Simulation summary

## NbVW (P-3m1)
SevenNet-0 (machine-learned potential) results
V/N: 16.0 Å³ per atom

## ZrSi2C3 (Imm2)
HSE06 results
V/N: 12.1 Å³ per atom

## MgAlGaSnAs4 (I-4), pressurized to 2 GPa
HSE06 results
V/N: 24.4 Å³ per atom

## Rb2TeO2F4 (C2/m)
PBE0-1/3 results
calculated VBM–CBM gap: 6.83 eV

## LuAlO3 (R-3c)
HSE06 results
calculated VBM–CBM gap: 6.95 eV

## GeInSbSe (P3m1), on the lattice of GeGaSbSe
r2SCAN+D3(BJ) results
lowest Γ-point phonon frequency excluding acoustic modes (imaginary reported as negative): 41.47 cm-1

## Rb2CaBrClI2 (Immm)
PBEsol results
formation energy per atom: -1.95 eV/atom

## BaAg2TiF8 (P2/m), +1.5% biaxial (100) strain at constant perpendicular cell length
r²SCAN results
remark: doubtful: two programs disagree under PBEsol
minimum first-shell coordination distance d_min of Ba: 2.616 Å
longest Ba–neighbour distance in the first coordination sphere: 2.779 Å

## CaZr2SeO8 (Cmmm)
HISS results
remark: without LO-TO splitting
highest phonon wavenumber at q = 0 (without LO–TO splitting): 856 cm-1

## Cu2ZnPbS2Se2 (Fmm2), on the lattice of Cu2ZnGeS2Se2
PET-OMat-S (machine-learned potential) results
remark: without LO-TO splitting
highest phonon wavenumber at q = 0 (without LO–TO splitting): 330 cm-1

## Mg2SnO4 (Cmc21)
r2SCAN+D3(BJ) results
ε∞ (isotropic average): 3.508
direction-averaged n(0): 1.873

## Au2Al2SeS3 (Cm)
WC results
electron effective mass m*: 0.52 m0

## Ga3Sn (Pm-3m)
PBEsol results
V/N: 20.2 Å³ per atom

## Nb3HfCN3 (I4mm)
r²SCAN results
V/N: 11.1 Å³ per atom

## Y2AlSi2 (Immm), -0.5% biaxial strain in the (001) plane
PBEsol results
density of states within about 0.2 eV of the Fermi energy: 0.478 states/eV per atom
ΔE vs. the undeformed cell: 0.588 meV atom⁻¹
⟨σ∥⟩ (tension positive): -0.933 GPa

## NbNi2 (I4/mmm)
BLYP results
density of states within about 0.2 eV of the Fermi energy: 0.629 states/eV per atom
mean Fermi speed: 3.270 10⁵ m/s
shear modulus (VRH average): 50.23 GPa
Young's modulus (Voigt–Reuss–Hill average): 137.3 GPa
elastic stiffness constant C11: 206.2 GPa
elastic stiffness constant C12: 178.3 GPa

## RbNa2As (Fm-3m)
HSE06 results
calculated lowest direct bandgap: 1.109 eV
mh* (harmonic average over directions): 0.262 m0

## BaVNiP2 (I-4m2)
HSE06 results
remark: doubtful: it includes the strain energy of another functional's geometry
formation energy per atom: -1.05 eV/atom

## BaMgAsBr (P4/nmm), (110) biaxial strain, ε = +1%
HSE06 results
calculated VBM–CBM gap: 1.84 eV

## Al4PBiSb2 (P-4m2)
HSE06 results
calculated lowest direct bandgap: 1.084 eV
mh* (harmonic average over directions): 0.188 m0
shear modulus (VRH average): 34.13 GPa
Young's modulus (Voigt–Reuss–Hill average): 86.03 GPa
elastic stiffness constant C11: 112.8 GPa
elastic stiffness constant C12: 24.29 GPa

## Mg4ZnSe5 (R-3m)
PBEsol results
V/N: 19.8 Å³ per atom

## LiBa2AgBi2 (P-6m2)
r²SCAN results
ρ: 6.685 g cm⁻³
average nearest-neighbor distance: 3.153 Å
lattice parameter a: 4.991 Å
unit-cell parameter c: 9.298 Å
mean distance d_avg of the 3 nearest atoms from the Bi site: 2.882 Å

## hexagonal Sb2Te, under uniaxial strain of -1.6% in the [1-100] direction
r2SCAN+D3(BJ) results
V/N: 31.6 Å³ per atom

## TaRu5Si4 (P4/mmm)
PET-OMat-S (machine-learned potential) results
formation energy per atom: -0.58 eV/atom

## Ti2GaN (R-3m), +2.25% shear deformation between [1-100] and [0001]
AM05 results
density of states within about 0.2 eV of the Fermi energy: 0.421 states/eV per atom
mean Fermi speed: 3.341 10⁵ m/s
ΔE vs. the undeformed cell: 2.106 meV atom⁻¹
stress in shear: 2.417 GPa

## Zn2AsI (I-42d)
r²SCAN results
remark: doubtful
mh* (harmonic average over directions): 0.304 m0

## V2W (I4/mmm), in the Nb2W lattice
r²SCAN results
calculated VBM–CBM gap: 0.00 eV

## MoAlO4 (Cmmm)
PBEsol+SOC results
density of states within about 0.2 eV of the Fermi energy: 0.237 states/eV per atom

## SrLa2F8 (C2/m)
PBEsol results
V/N: 14.9 Å³ per atom

## CsRbSbF5 (Amm2), (100) biaxial strain, ε = -0.8%
MS2 results
calculated lowest direct bandgap: 5.094 eV

## ScCo3Al4 (Im-3m)
r²SCAN results
formation energy per atom: -0.17 eV/atom

## MoSi2 (Cmcm)
r²SCAN results
remark: without LO-TO splitting
highest phonon wavenumber at q = 0 (without LO–TO splitting): 361 cm-1
measured: MoSi2 (I4/mmm): highest zone-centre phonon = 440 cm⁻¹ (Raman scattering)